Computed values

Q: What does DFT-PBEsol give for tricalcium tungstate in R3̄, #148?
A: The electron effective mass m* is 1.54 mₑ.

Task: estimate the DFT-r2SCAN result for Al1 B2 N3 in Cmc2₁, #36 (+1.6% biaxial strain in (010), no Poisson relaxation).
Answer: harmonic average of the effective mass of holes over crystal directions 0.971 mₑ, energy difference ΔE with respect to the unstrained lattice 6.929 meV/atom and mean in-plane stress σ_∥ (positive = tensile) 9.884 GPa

Q: What does PBEsol+D3(BJ) give for PbFCl-type SrFBr?
A: The mean clamped-ion dielectric constant is 3.226, the n_∞ (orientational average) is 1.796 and the double refraction (n_e − n_o) is -0.042.
In the lab, SrFBr (P4/nmm) shows a refractive index of 1.711 (powder, at 589 nm, along c, grain immersion in white light).

Task: estimate the DFT-PBE result for wurtzite indium(III) antimonide (-0.5% biaxial strain parallel to (112̄0)).
Answer: volume 36.3 A^3/atom
In experiments on unstrained InSb (F-43m), the volume is 33.98 Å³/atom (diffraction).

Task: estimate the DFT-PBE result for Heusler MnPd₂Ge (remark: without LO-TO splitting).
Answer: maximum zone-center phonon frequency (no LO-TO splitting) 194 cm-1

Q: What does GFN1-xTB (tight binding) give for Al1 Ga3 N4 in P3m1, #156 (+2% biaxial strain parallel to (0001)) (remark: without LO-TO splitting)?
A: The maximum zone-center phonon frequency (no LO-TO splitting) is 513 cm-1.

Task: estimate the DFT-PBE result for C5 Ge1 Si4 in I4̄m2, #119 (+2.4% biaxial strain in (001), no Poisson relaxation) (remark: doubtful).
Answer: harmonic average of the effective mass of holes over crystal directions 0.531 mₑ

Task: estimate the DFT-PBE result for NaCrO2 in C2/m (remark: doubtful).
Answer: harmonic average of the effective mass of holes over crystal directions 3.517 mₑ